Calculated properties

Task: estimate the HSE06 result for MgLi5NaTe4 [P21/m].
Answer: theoretical VBM–CBM gap 3.17 eV

Q: What does r²SCAN give for Pb15Zr16O48Te [P1]?
A: The theoretical VBM–CBM gap is 1.67 eV.

Task: estimate the r²SCAN result for Ir4EuB4 [P42/n].
Answer: theoretical VBM–CBM gap 0.00 eV

Q: What does DD-RSH-CAM with spin-orbit coupling give for Cd2GeSiP4 [I-4]?
A: The theoretical VBM–CBM gap is 2.06 eV.

Q: What does r²SCAN give for GeV16S24 [P-1]?
A: The theoretical VBM–CBM gap is 0.00 eV.

Q: What does HSE06 give for Cr3GaO6 [I41/amd]?
A: The theoretical VBM–CBM gap is 3.83 eV.

Q: What does r²SCAN give for WSc2C2 [C2/c]?
A: The theoretical VBM–CBM gap is 0.00 eV.

Q: What does HSE06 give for InSiAsO6 [P-31c]?
A: The theoretical VBM–CBM gap is 4.76 eV.

Task: estimate the HSEsol result for Be7Zn24SiTe32 [P-43m].
Answer: theoretical VBM–CBM gap 1.53 eV

Task: estimate the HSE06 result for YRbTe4 [P4/nbm].
Answer: theoretical VBM–CBM gap 0.69 eV

Q: What does r2SCAN+rVV10 give for TcHg3Mg8Te12 [P1]?
A: The theoretical VBM–CBM gap is 1.42 eV.

Q: What does HSEsol give for half-Heusler PtScSb?
A: The theoretical VBM–CBM gap is 0.98 eV.

Task: estimate the HSE06 result for Cd3Sr3Si4O14 [P1].
Answer: theoretical VBM–CBM gap 4.47 eV

Q: What does HSE06+D3 give for Zn3Cs4As2S2 [C2/m]?
A: The theoretical VBM–CBM gap is 2.32 eV.

Q: What does HSE06 give for Cd2TlLiTe4 [Pmn21]?
A: The theoretical VBM–CBM gap is 1.44 eV.

Q: What does HSE06 give for AgSmTe2 [P-421m] (remark: 4f levels left out)?
A: The theoretical VBM–CBM gap is 1.45 eV.

Q: What does HSE06 give for Si5P3H [R3m]?
A: The theoretical VBM–CBM gap is 1.47 eV.

Q: What does HSE06 give for Al3LiNaSbTe4 [Imm2]?
A: The theoretical VBM–CBM gap is 1.85 eV.

Task: estimate the r²SCAN result for Ga2Zn5Mg6Sb2O18F2 [I-4].
Answer: theoretical VBM–CBM gap 2.55 eV

Task: estimate the r²SCAN result for InAlSeS [C2/c].
Answer: theoretical VBM–CBM gap 1.85 eV

Task: estimate the HSE06 result for Y4GeS4 [C2/m].
Answer: theoretical VBM–CBM gap 0.00 eV

Task: estimate the G0W0 with spin-orbit coupling result for GaBiSe3 [Ama2].
Answer: theoretical VBM–CBM gap 1.82 eV

Q: What does r²SCAN give for TaMg6Sb2N9 [C2/m]?
A: The theoretical VBM–CBM gap is 2.52 eV.

Task: estimate the HSE06 result for VO2F [Pcca].
Answer: theoretical VBM–CBM gap 2.73 eV

Task: estimate the HSE06 result for MgZrN2 [P3m1].
Answer: theoretical VBM–CBM gap 3.30 eV

Q: What does HSE06 give for TiLuGd2O5N [Cmc21]?
A: The theoretical VBM–CBM gap is 4.25 eV.

Q: What does HSE06 give for GdLi2SiN3 [C2/m]?
A: The theoretical VBM–CBM gap is 3.29 eV.

Task: estimate the DD-r2SCANH with spin-orbit coupling result for Cu2Al2Te3Se [C2].
Answer: theoretical VBM–CBM gap 2.04 eV

Task: estimate the HSE06 result for WCaSr2O6 [P21/c].
Answer: theoretical VBM–CBM gap 4.65 eV
Experimentally, it has a band gap of 3.51 eV (double perovskite, powder, optical gap quoted from earlier work).

Task: estimate the HSE06 result for TlTi2(PO4)3 [R-3c].
Answer: theoretical VBM–CBM gap 4.12 eV

Q: What does HSE06 give for Cu6MnTiSb6F42 [R-3]?
A: The theoretical VBM–CBM gap is 0.78 eV.

Q: What does evGW0 give for ScYS3 [R3c]?
A: The theoretical VBM–CBM gap is 3.81 eV.